formula, symmetry, case, method, remark, result, expt.
MgPd2Zn3, P6/mmm, -, r2SCAN, -, computed band-gap energy 0.0 eV, -
SiPt, "Pm-3m, No. 221", -, WC, -, average DOS within approximately ±0.4 eV of the Fermi level 0.370 states/eV per atom, -
SrSiO3, "R-3, No. 148", -, HSE06, -, lowest Γ-point phonon frequency excluding acoustic modes (imaginary reported as negative) 143.9 cm-1, -
lithium lanthanum ruthenium oxide (LiLa2RuO6), "C2/m, No. 12", -, PBEsol, not the ground state; without LO-TO splitting, top zone-centre optical mode 694 cm-1, -
sodium lithium indium selenide (NaLiIn2Se4), "I-4, No. 82", -, HSE06, -, computed band-gap energy 2.5 eV, -
Ga2AlPAs2, P3m1, at 4 GPa, PBEsol+SOC, -, computed band-gap energy 1.0 eV, -
mercury indium selenide (HgIn2Se2), "R-3m, No. 166", -, mBEEF, -, volume per atom 35 Å³ per atom, -
potassium thallium oxide (KTlO2), "P-3m1, No. 164", -, mBJ, -, hole conductivity effective mass (directional harmonic mean) 1.490 m₀, -
calcium zirconium titanium nitride (Ca2ZrTiN4), "P4mm, No. 99", -, HSE03, -, "computed direct gap Eg,dir 1.932 eV", -
SnGe7Pb4, P3m1, -, HSE06, doubtful, average DOS within approximately ±0.4 eV of the Fermi level 0.166 states/eV per atom, -
CuBiS2, Pnma, at 3 GPa, PBEsol, -, volume per atom 20 Å³ per atom, CuBiS2 (Pnma) at ambient pressure: volume = 21.81 Å³/atom (diffraction)
NbVRu, I4mm, -, mBEEF, -, average DOS within approximately ±0.2 eV of the Fermi level 0.761 states/eV per atom; average Fermi velocity 4.337 10⁵ m/s, -
Pt-Pd-Ni compound PtPdNi4, "F-43m, No. 216", -, PBEsol, -, average DOS within approximately ±0.4 eV of the Fermi level 1.692 states/eV per atom; spin polarization ratio near the Fermi energy -53.28 %; maximum atom-resolved spin moment 0.693 μ_B, -
Ti-Cu compound TiCu7, "Fm-3m, No. 225", -, MS-B86bl, -, net magnetic moment μ 0.1 μ_B/atom, -
WRu3Al2, P4/mmm, -, optB88-vdW, -, average DOS within approximately ±0.4 eV of the Fermi level 0.524 states/eV per atom, -
LaSbO4, "I4_1/a, No. 88", -, LDA, doubtful: it includes the strain energy of another functional's geometry, heat of formation -2.7 eV/atom, -
Hf-Au-Sn compound HfAuSn, "F-43m, No. 216", -, HSE06, -, average DOS within approximately ±0.2 eV of the Fermi level 0.536 states/eV per atom; average Fermi velocity 5.653 10⁵ m/s; VRH shear modulus G 30.31 GPa; E_Hill 83.94 GPa; C11 153.1 GPa; C12 105.3 GPa, -
Ag-In compound Ag5In, "P-62m, No. 189", -, PBEsol, -, C33 179.7 GPa; C44 25.75 GPa; Hill-averaged Poisson ratio 0.375; longitudinal acoustic velocity (polycrystalline average) 3.795 km/s; vt (polycrystal) 1.698 km/s; elastic-constant Debye temperature TD 220.4 K, -
Ni4SeO3, "I-42m, No. 121", -, AM05, -, volume per atom 12 Å³ per atom, -
Zn2SiGeSe6, "R3, No. 146", "ε_[0001] = -0.75%, uniaxial", r2SCAN+D3(BJ), -, lowest Γ-point phonon frequency excluding acoustic modes (imaginary reported as negative) 59.98 cm-1, -
zirconium vanadium carbide (ZrVC2), "P6_3/mmc, No. 194", -, HSE06, doubtful: it includes the strain energy of another functional's geometry, heat of formation -0.7 eV/atom, -
B4N2PAs, "P3m1, No. 156", -, r2SCAN, -, lowest Γ-point phonon frequency excluding acoustic modes (imaginary reported as negative) 133.9 cm-1, -
MgTiGa2, P4/mmm, -, PET-OMAD-S (machine-learned potential), -, heat of formation -0.3 eV/atom, -
SrTe, Pm-3m, on the lattice of BaTe, GW (G0W0@HSE06), -, "computed direct gap Eg,dir 1.768 eV", unstrained SrTe (Fm-3m): smallest direct gap = 3.6 eV (optical spectroscopy)